Calculated properties

At the GGA-PBEsol level, the (11-20) facet of rhombohedral ordered Sc0.75In0.25N [R-3m, no. 166] (6.4 Å thin film) shows an electron affinity of 3.08 eV.
At the DFT-LDA level, the (001) facet of tetragonal Li4NH [I4_1/a, no. 88] (7.4 Å thin film) shows an electron affinity of 1.70 eV.
At the DFT-LDA level, the (110) surface of rock-salt CaTe [Fm-3m] (15.6 Å film) shows an electron affinity of 2.86 eV. Experiment gives CaTe (Fm-3m) an electron affinity of 3.53 eV (temperature dependence of conductivity and thermionic emission).
According to DFT-LDA, a 2D form of monoclinic Sb6STe8 [C2/m, no. 12] (thickness 1 layer) has an electron affinity of 4.33 eV.
According to GGA-PBEsol, a (010) film of SrCaH4 (about 14 Å thick (on the ordered crystal's own axes), with Cl for the outermost H) has an electron affinity of 2.47 eV.
According to GGA-PBEsol, the (001) facet of cubic RbBH4 [F-43m, no. 216] (13.9 Å thin film) has an electron affinity of 0.72 eV.
At the GGA-PBEsol level, the (100) facet of tetragonal LaSbTe [P4/nmm, no. 129] (8.7 Å thin film) shows an electron affinity of 4.22 eV.
At the LDA+SOC level, a 2D form of rhombohedral GaAlO3 [R3m, no. 160] (thickness 1 layer) (remark: doubtful) shows an electron affinity of 7.19 eV.
According to GGA-PBEsol, the (11-20) facet of hexagonal Mg2PCl [P-6m2, no. 187] (6.7 Å thin film) has an electron affinity of 3.34 eV.
According to DFT-LDA, the (110) facet of zinc blende Si0.5Ge0.5 (slab thickness 21.8 Å, H-passivated) has an electron affinity of 3.47 eV.
At the GGA-PBEsol level, the (100) facet of tetragonal InGa2P3 [I-4m2, no. 119] (5.9 Å thin film) shows an electron affinity of 4.96 eV.
According to GGA-PBE, a sheet of WMoS4 has an electron affinity of 4.14 eV.
According to r2SCAN+rVV10, a 2D form of monoclinic In2Ga2Se3Te [Pm, no. 6] (2 ML) (remark: doubtful) has an electron affinity of 4.15 eV.
At the HSE06@PBE level, a sheet of beta-GaS [P63/mmc] (4 layers) shows an electron affinity of 3.77 eV.
At the HSE level, the (010) facet of monoclinic Al4PAs2Sb [Cm, no. 8] (10.2 Å thin film) shows an electron affinity of 4.39 eV.
At the HSE06@PBE level, a sheet of Ge2BiSb3Te8 [Pm] (1 layer) (remark: doubtful) shows an electron affinity of 4.63 eV.
According to GGA-PBE, the (11-20) surface of 15R-ZnS [R3m] (7.7 Å film) has an electron affinity of 3.63 eV. In the lab, ZnS (phase not stated) shows an electron affinity of 3.9 eV (300 K).
According to r²SCAN, a 2D form of monoclinic MoSTe [Cm, no. 8] (3 ML) (remark: doubtful) has an electron affinity of 4.06 eV.
At the DFT-LDA level, a 2D form of hexagonal GaSe [P-6m2, no. 187] (2 ML) shows an electron affinity of 4.07 eV. In experiments on GaSe (phase not stated), the electron affinity is 3.35 eV.
At the HSE06@PBE level, a 2D form of rhombohedral Bi2Se3 (thickness 1 layer) shows an electron affinity of 4.82 eV.
At the DFT-LDA level, the (11-20) facet of wurtzite CdO (7.3 Å thin film) shows an electron affinity of 5.65 eV.
According to GGA-PBE, the (10-10) facet of 4H-SiC (slab thickness 10.7 Å, H-passivated) has an electron affinity of 2.42 eV.
At the GGA-PBEsol level, a sheet of InGa3S4 (remark: doubtful) shows an electron affinity of 3.95 eV.
According to RPBE, the (11-20) surface of MgSnAs2 [R3m] (6.5 Å film) has an electron affinity of 4.67 eV.